Measurements on BaAl2Si2 (Pnma) find a volume of 23.16 Å³/atom (298 K, diffraction). With r2SCAN, we obtain for tetragonal BaAl$_{2}$Si$_{2}$ [P4/nmm] an average volume per atom of 22.0 A^3/atom.
Measurements on GeSe (Pnma) find a volume of 22.91 Å³/atom (diffraction). With r2SCAN+rVV10, we obtain for rhombohedral germanium(II) selenide [R3m] an average volume per atom of 22.9 A^3/atom.
With r2SCAN, we obtain for NiBeSi [Pnma] an average volume per atom of 10.1 A^3/atom.
Calculations on C1b MnCoSb with r2SCAN yield an average volume per atom of 16.6 A^3/atom.
With LDA, we obtain for tetragonal YNi$_{2}$B$_{2}$ [I4/mmm] an average volume per atom of 10.8 A^3/atom.
With PBE, we obtain for tetragonal BaAl$_{2}$ [P4/nmm] an average volume per atom of 29.4 A^3/atom.
With r2SCAN+rVV10, we obtain for monoclinic BaBiS₄Sr [P2₁] an average volume per atom of 27.8 A^3/atom.
With r2SCAN, we obtain for rhombohedral MnCoPtAl [R$\bar{3}$m] an average volume per atom of 13.2 A^3/atom.
Measurements on BiTe (P-3m1) find a volume of 33.89 Å³/atom (diffraction). Calculations on tsumoite (bismuth monotelluride) with r2SCAN+D4 yield an average volume per atom of 35.3 A^3/atom.
Calculations on tetragonal Rb$_{2}$K$_{2}$PtH$_{4}$ [I4/mmm] with r2SCAN+rVV10 yield an average volume per atom of 22.6 A^3/atom.
Calculations on tetragonal MgBeF$_{4}$ [I$\bar{4}$] with PBE yield an average volume per atom of 20.3 A^3/atom.
Calculations on La4Bi4O3S8F [I-42m] with r2SCAN+rVV10 yield an average volume per atom of 22.2 A^3/atom.
Experiment gives BaNb2O6 (P21/c) a volume of 13.86 Å³/atom (diffraction). With PBE, we obtain for monoclinic barium metaniobate [P2$_{1}$/c] an average volume per atom of 14.3 A^3/atom.
Calculations on CaGa [Cmcm] with r2SCAN yield an average volume per atom of 25.7 A^3/atom.
With r2SCAN, we obtain for orthorhombic Cr$_{2}$IrB$_{2}$ [Pnnm] an average volume per atom of 10.2 A^3/atom.
With r2SCAN, we obtain for orthorhombic LiNi$_{2}$H$_{3}$ [Immm] an average volume per atom of 6.4 A^3/atom.
Experimentally, Al4SiC4 (P63mc) has a volume of 11.20 Å³/atom (298 K, diffraction). Calculations on alpha-Al$_{4}$SiC$_{4}$ with PBE yield an average volume per atom of 11.4 A^3/atom.
Calculations on orthorhombic K$_{2}$BaSrAs$_{2}$ [Pmc2$_{1}$] with r2SCAN+rVV10 yield an average volume per atom of 34.8 A^3/atom.
With HSE06, we obtain for cubic Zn$_{4}$AlP [F$\bar{4}$3m] an average volume per atom of 55.6 A^3/atom.
Calculations on trigonal Zr$_{2}$TaC$_{3}$ [P$\bar{3}$m1] with PBE yield an average volume per atom of 12.4 A^3/atom.
When V3O5 (C2/c) is measured, the volume is 10.17 Å³/atom (diffraction). With r2SCAN+U, we obtain for oxyvanite (trivanadium pentoxide) an average volume per atom of 10.0 A^3/atom.
With PBE, we obtain for half-Heusler MgPdSb an average volume per atom of 21.4 A^3/atom.
With r2SCAN, we obtain for Be3BrF5 [C2] an average volume per atom of 15.3 A^3/atom.
In the lab, MgMoO4 (C2/m) shows a volume of 13.23 Å³/atom (293 K, diffraction). Calculations on β-magnesium molybdate [C2/m] with r2SCAN+rVV10 yield an average volume per atom of 13.2 A^3/atom.